First-principles data

Measurements on unstrained HfO2 (phase not stated) find a smallest direct gap of 5.9 eV.
Q: What does SCAN give for cotunnite hafnium(IV) oxide (Pnma, orthorhombic) (+2% biaxial strain in the (010) plane, other dimensions held)?
A: The computed minimum direct band gap is 3.679 eV.

Measurements on TiZrO4 (alloy, Pbcn) find a band gap of 3.65 eV (diffuse reflectance at room temperature).
Task: estimate the GW (G0W0@PBE) result for TiZrO<sub>4</sub> (Cmmm, orthorhombic).
Answer: computed minimum direct band gap 3.748 eV

Task: estimate the HSE06@PBE result for Sr2OI2 (Ibam) (+0.5% biaxial strain in the (100) plane).
Answer: computed minimum direct band gap 4.378 eV

Q: What does HSE give for Pb2TiSnO6 (P4mm)?
A: The computed minimum direct band gap is 3.327 eV.

Experimentally, MgSiO3 (enstatite, Pbca) has a band gap of 8.8 eV (300 K, normal-incidence specular reflectance).
Task: estimate the GGA-PBE result for bridgmanite (magnesium metasilicate) (Pnma, orthorhombic).
Answer: computed minimum direct band gap 5.534 eV

When WMoS2Se2 (alloy, P63/mmc) is measured, the optical gap is 1.74 eV (nanostructure, UV-Vis absorbance).
Q: What does GFN1-xTB (tight binding) give for WMoS2Se2 (Cm) (+0.75% biaxial strain in the (100) plane) (remark: doubtful: it relaxed to a cell whose proportions differ from the given one's by over 8%)?
A: The computed minimum direct band gap is 1.460 eV.

Q: What does r²SCAN give for InAl<sub>3</sub>N<sub>4</sub> (P3m1, trigonal)?
A: The computed minimum direct band gap is 1.729 eV.

Task: estimate the HSE result for La<sub>3</sub>ScO<sub>6</sub> (Amm2, orthorhombic).
Answer: computed minimum direct band gap 5.285 eV

Q: What does GGA-PBEsol give for ScInN<sub>2</sub> (Pmn2<sub>1</sub>, orthorhombic) (+2.4% uniaxial strain along [001])?
A: The computed minimum direct band gap is 1.506 eV.

Experiment gives MgSiN2 (Pna21) a smallest direct gap of 6.35 eV (film, optical transmittance).
Task: estimate the HSE06@PBE result for MgSiN<sub>2</sub> (magnesium silicon nitride) (R3m, rhombohedral) (+3% biaxial strain in the (0001) plane).
Answer: computed minimum direct band gap 2.462 eV

Task: estimate the GGA-PBE result for GeZrO<sub>4</sub> (Pc, monoclinic).
Answer: computed minimum direct band gap 3.634 eV

Experiment gives SnO (P4/nmm) a smallest direct gap of 2.5 eV.
Task: estimate the HSE03 result for SnO (tin(II) oxide) (Pmn2<sub>1</sub>, orthorhombic).
Answer: computed minimum direct band gap 2.575 eV

Task: estimate the HSE result for In<sub>4</sub>PAs<sub>3</sub> (R3m, rhombohedral) (+2.4% uniaxial strain along [11-20]).
Answer: computed minimum direct band gap 0.440 eV

Task: estimate the r2SCANh result for Ga<sub>3</sub>P<sub>2</sub>As (Imm2, orthorhombic).
Answer: computed minimum direct band gap 2.099 eV

In experiments on LaPO4 (P21/c), the optical gap is 8.0 eV (host exciton creation energy near 10 K).
Q: What does PBE0+D3(BJ)-ATM give for xenotime-type lanthanum(III) phosphate?
A: The computed minimum direct band gap is 7.961 eV.

Q: What does rev-vdW-DF2 give for Ge<sub>8</sub>Se<sub>3</sub>Te<sub>5</sub> (Cm, monoclinic)?
A: The computed minimum direct band gap is 0.454 eV.

Task: estimate the HSE result for ScInAlGaO6 (R3).
Answer: computed minimum direct band gap 4.826 eV

Task: estimate the PBE+D3(BJ) result for Ga<sub>3</sub>TeSe<sub>2</sub> (Cm, monoclinic).
Answer: computed minimum direct band gap 0.560 eV

In the lab, unstrained WMoS4 (alloy, P63/mmc) shows a smallest direct gap of 1.85 eV (photoluminescence).
Task: estimate the GFN1-xTB (tight binding) result for WMoS<sub>4</sub> (Pm, monoclinic) (+1% biaxial strain in the (001) plane, other dimensions held).
Answer: computed minimum direct band gap 1.631 eV

Q: What does HSE06@PBE give for tetragonal ordered Ba0.5Sr0.5HfO3 (#123)?
A: The computed minimum direct band gap is 5.713 eV.

Experimentally, BaSe (NaCl structure, Fm-3m) at ambient pressure has a smallest direct gap of 3.66 eV (2 K, at X).
Task: estimate the HSE06@PBE result for rock salt barium monoselenide (at 0.5 GPa).
Answer: computed minimum direct band gap 3.041 eV

Q: What does GGA-PBEsol give for SiSn (P63mc) (remark: doubtful: the gap is so narrow that the bands may be crossed or inverted)?
A: The computed minimum direct band gap is 0.119 eV.

Task: estimate the HSEsol result for 3R-copper aluminum dioxide.
Answer: computed minimum direct band gap 3.902 eV

In the lab, unstrained ZnO (P63mc) shows a band gap of 3.2 eV (300 K).
Q: What does GW (G0W0@LDA) give for rock salt zinc monoxide (-1.6% biaxial strain in the (001) plane)?
A: The computed minimum direct band gap is 3.848 eV.